Calculated properties

Crystal  Symmetry  Case  experiment  Functional  Remark  Result
AuCd  P4/mmm  -  -  HSE03+SOC  -  density of states N(E) averaged over approximately EF ± 0.2 eV 0.223 states/eV per atom; average electron speed at the Fermi level 16.93 10⁵ m/s
Ba3P2Se8  R-3m  -  -  PBEsol  -  lowest zone-centre optic mode frequency (negative when imaginary) -64.38 cm^-1
NiTi2  I4/mmm  +2.4% equibiaxial strain in (001)  -  LDA  -  density of states N(E) averaged over approximately EF ± 0.2 eV 0.708 states/eV per atom; average electron speed at the Fermi level 3.617 10⁵ m/s; total energy per atom referenced to zero strain 9.952 meV atom⁻¹; mean in-plane stress σ∥ (positive = tensile) 5.100 GPa
F6LiTlZr  P312  -  -  HSE06  -  calculated energy gap 6.72 eV
HfO4Sn  Cmmm  -0.5% equibiaxial strain in (001)  -  PBEsol on HSE06 bands with spin–orbit coupling  -  directionally averaged electron mobility at 300 K 185.6 cm² V⁻¹ s⁻¹; μn (∥ strain plane, avg., 300 K) 172.8 cm² V⁻¹ s⁻¹; cross-plane electron mobility (normal to the strained plane, 300 K) 211.0 cm² V⁻¹ s⁻¹
CdIn2N4Si  I-42m  -  -  PBEsol  -  formation energy from the elements -0.31 eV per atom
BeGeHgS4  I-4  in the BeHgGeSe4 lattice  -  PBEsol  without LO-TO splitting  highest phonon wavenumber at q = 0 (without LO–TO splitting) 467 cm^-1
BaMgAsH  P3m1  -  -  GLLB-SC  -  calculated energy gap 3.58 eV
INaO3  R3c  -  -  RS-DDH  -  calculated energy gap 5.00 eV
CuGeHf2  P4/mmm  -  -  HSE06  -  lowest zone-centre optic mode frequency (negative when imaginary) 92.65 cm^-1
Cu2Bi2O2SSe  P4mm  -  -  MACE-MPA-0+D3(BJ) (machine-learned potential)  -  B0 92 GPa
PtAg3  Pm-3m  +3% uniaxial strain along [111]  -  EAM (force field)  without LO-TO splitting  highest phonon wavenumber at q = 0 (without LO–TO splitting) 196 cm^-1
zinc-blende MgTe  -  -  MgTe (P63mc): volume 32.42 Å³/atom (diffraction)  PET-OMat-S+D3(BJ) (machine-learned potential)  -  volume 33.1 Å3/atom
InS2Sc  R-3m  -  -  HSE06  without LO-TO splitting  highest phonon wavenumber at q = 0 (without LO–TO splitting) 321 cm^-1
Au6Sb3Te2Se  Cm  -  -  LDA  -  volume 22.4 Å3/atom
NSYZn  R-3m  -  -  HSE06+D3(BJ)  without LO-TO splitting  highest phonon wavenumber at q = 0 (without LO–TO splitting) 497 cm^-1
As2B3Sb  Imm2  -1.2% equibiaxial strain in (010)  -  r2SCAN  -  cell parameter a 3.452 Å; length of lattice vector b 10.52 Å; c-axis lattice parameter 4.890 Å; calculated density 5.686 g/cm³; mean nearest-neighbour (NN) spacing 2.090 Å; minimum distance from B to its nearest neighbors 2.066 Å
Cd3GaPt4  I4/mmm  -  -  PET-OMAD-S (machine-learned potential)  -  formation energy from the elements -0.38 eV per atom
InTa3  P4/mmm  -  -  HISS  -  calculated energy gap 0.00 eV
AgIPbSe  R3m  -  -  PBEsol  -  Hill-averaged shear modulus GH 11.60 GPa; polycrystalline Young's modulus (Hill) 32.17 GPa; single-crystal elastic constant C11 63.73 GPa; single-crystal elastic constant C12 39.46 GPa; single-crystal elastic constant C13 40.40 GPa
ordered Bi2Se0.5S1.5Te  Pm  -  -  rVV10  -  formation energy from the elements -0.33 eV per atom
Cl2HK3  P-3m1  -  -  GAM  -  εs 6.3
AgMg4Sc4Zn  Cmmm  -  -  SevenNet-l3i5 (machine-learned potential)  doubtful: it relaxed to a cell whose proportions differ from the given one's by over 8%  volume 22.3 Å3/atom
Hf2Si  I4/mcm  -  -  r2SCAN  -  lowest zone-centre optic mode frequency (negative when imaginary) 110.7 cm^-1
ordered Hg0.8Cd0.2S  I-4m2  -  -  HSE06  -  calculated energy gap 0.68 eV
Br4Si  I-42m  at a pressure of 2 GPa  -  rVV10  -  lowest zone-centre optic mode frequency (negative when imaginary) 62.42 cm^-1
ordered TiSi0.5Ge0.5  Pmmm  -  -  r2SCAN  -  density of states N(E) averaged over approximately EF ± 0.2 eV 0.524 states/eV per atom; average electron speed at the Fermi level 3.844 10⁵ m/s; polarization-averaged intraband plasma energy 4.644 eV; product of resistivity and electron mean free path, averaged over directions 12.36 10⁻¹⁶ Ω m²
MgS6SeZn6  R3m  -  -  Hartree-Fock  -  calculated Eg (direct) 8.865 eV
ordered Cd0.6Zn0.4Te  I-4m2  -  Cd0.6Zn0.4Te (alloy, F-43m): band gap 1.84 eV (film, 4.5 K, exciton photoluminescence plus binding energy)  PBE0  -  calculated Eg (direct) 2.274 eV
LuO2Sb  C2/m  -  -  SevenNet-0 (machine-learned potential)  -  highest Γ-point phonon frequency of the simulation cell 485.7 cm^-1
La2Y2PSbBi2  P2/m  -  -  r2SCAN  -  lowest zone-centre optic mode frequency (negative when imaginary) 55.79 cm^-1
C2MoSi  Pmn21  -  -  r2SCAN  -  formation energy from the elements 0.26 eV per atom